Calculated properties

At the PBEsol level, LiAlTe2 (space group R3m) shows a ΔE$_{f}$ of -0.56 eV/atom.

At the SCAN level, Ga$_{3}$AlN$_{2}$P$_{2}$ (space group Cm, #8) ([010]–[100] shear strain: +2.25%) shows a mean density of states in a window of roughly ±0.2 eV centred on E$_{F}$ of 0.065 states/eV per atom.

At the vdW-DF-cx level, PbF4 (space group I4/mmm) shows a V/N of 15.5 A^3/atom. When it is measured, the volume is 14.48 Å³/atom (diffraction).

According to PBE, GeSi$_{7}$C$_{8}$ (space group P3m1, #156) (ε_[0001] = -0.75%, uniaxial) has a cell length a of 3.116 Å, a length of lattice vector c of 20.24 Å, a density of 3.565 g/cm3, an average nearest-neighbor distance ⟨d$_{NN}$⟩ of 1.893 Å, a minimum first-shell distance around C of 1.873 Å and a d$_{max}$ from C to its first coordination shell of 1.996 Å.

At the MS2 level, Ta$_{3}$Al$_{5}$ (space group P4/mmm, #123) (remark: doubtful: it includes the strain energy of another functional's geometry) shows a ΔE$_{f}$ of -0.22 eV/atom.

At the LDA level, Fe$_{2}$Co$_{5}$ (space group I4/mmm, #139) (ε$_{biax}$ = -1.5% in the (001) plane, all other strains zero) (remark: doubtful) shows an average nearest-neighbor distance ⟨d$_{NN}$⟩ of 2.355 Å, a minimum first-shell distance around Fe of 2.355 Å and a d$_{max}$ from Fe to its first coordination shell of 2.384 Å.

According to PBE, M'-DyTaO$_{4}$ has a largest atomic spin magnetic moment of 4.859 μB.

According to r2SCAN, BaSrGe$_{2}$O$_{6}$ (space group P4/mmm, #123) has a V/N of 11.5 A^3/atom.

According to WC, CuCo$_{3}$PtNi$_{3}$ (space group P$\bar{4}$m2, #115) has a net magnetization of 0.90 μB/atom.

According to PBEsol, Sn$_{3}$SiC$_{4}$ (space group P$\bar{4}$3m, #215) (biaxial ε$_{∥}$ = +1.5%, (001) plane) has a V/N of 14.6 A^3/atom.

According to r2SCAN, Ti$_{2}$CrN$_{3}$ (space group C2/m, #12) has a net magnetization of 0.24 μB/atom.

According to PBE+D3(BJ), ZrTiS$_{4}$ (space group P$\bar{3}$m1, #164) ([0001]–[1$\bar{1}$00] shear strain: +5.4%) has a strain energy E$_{s}$ of 2.604 meV/atom and a shear stress of 0.712 GPa.

According to PBE0@PBE, In$_{2}$GaP$_{3}$ (space group Cmc2$_{1}$, #36) has a computed energy band gap of 2.23 eV.

At the PBEsol level, InGaAlP$_{3}$ (space group P3m1, #156) shows a cell length a of 3.956 Å, a length of lattice vector c of 9.702 Å, a density of 3.845 g/cm3 and an average nearest-neighbor distance ⟨d$_{NN}$⟩ of 2.384 Å.

At the LDA level, V$_{2}$WMoS$_{8}$ (space group P$\bar{6}$m2, #187) (biaxial ε$_{∥}$ = +1.5%, (0001) plane) shows a net magnetization of 0.00 μB/atom.

According to PBE, SrZnSn2O6 (space group R3) has a V/N of 13.8 A^3/atom.